ThAsSe (space group P4/nmm, tetragonal) was studied in r2SCAN+rVV10, where its net magnetic moment μ equals 0.00 μB per atom.
Within DFT-PBEsol, vanadium dioxyfluoride (space group Pc, monoclinic) is found to have a net magnetic moment μ of 0.00 μB per atom.
Within DFT-HSE06, indium sulfide (space group R-3c, rhombohedral) is found to have a mean atomic volume of 22.1 Å³ per atom. In experiments on it, the volume is 21.83 Å³/atom (diffraction).
PbHg2Br3Cl3 (space group R3, rhombohedral) was studied in r2SCAN+rVV10, where its ΔEf equals -0.81 eV atom⁻¹.
Within r2SCAN+rVV10, ordered Ga0.5Al0.5N (space group P3m1, trigonal) is found to have a net magnetic moment μ of 0.00 μB per atom.
Within r2SCAN+rVV10, K3Pb2Sn4H3 (space group P31m, trigonal) is found to have a theoretical electronic band gap of 0.48 eV.
Within DFT-r2SCAN, Ba3Sr2In5Bi (space group P-6m2, hexagonal) is found to have a mean atomic volume of 35.5 Å³ per atom.
CaSnP2S6 (space group Pc, monoclinic) was studied in DFT-HSE06, where its theoretical electronic band gap equals 2.50 eV.